With SevenNet-0+D3(BJ) (machine-learned potential), we obtain for C6H6O4 (P21) (at 4 GPa) a volume of 7.8 Å³ per atom. When C6H6O4 (P21) at ambient pressure is measured, the volume is 9.73 Å³/atom (173 K, diffraction). With HSE06, we obtain for Na2SrCdSb2 (P-4m2, No. 115) a volume of 32.7 Å³ per atom.